wurtzite InSb in P6$_3$mc, +2.25% shear strain between [0001] and [11-20] by PBEsol (remark: without LO-TO splitting) => highest-frequency Γ mode without LO–TO splitting 175 cm⁻¹; vs observed: unstrained InSb (zincblende, F-43m): highest zone-centre phonon = 179.6 cm⁻¹ (300 K, polarized micro-Raman)